Calculated properties

HSE06@PBE run on WMoSe3Te, ultrathin sheet finished: computed minimum direct band gap = 1.810 eV
DFT-PBE run on Ba2TiSnO6 [P4/mmm] finished: computed minimum direct band gap = 1.918 eV
DFT-r2SCAN run on HfSi5N8 [I-4] finished: computed minimum direct band gap = 3.879 eV
DFT-r2SCAN run on MgZn4O5 [R-3m], applied [0001]–[11-20] shear of +2.25% finished: computed minimum direct band gap = 1.791 eV [expt.: Zn0.8Mg0.2O (alloy, Fm-3m): smallest direct gap = 4.73 eV (film, abstract says band gap)]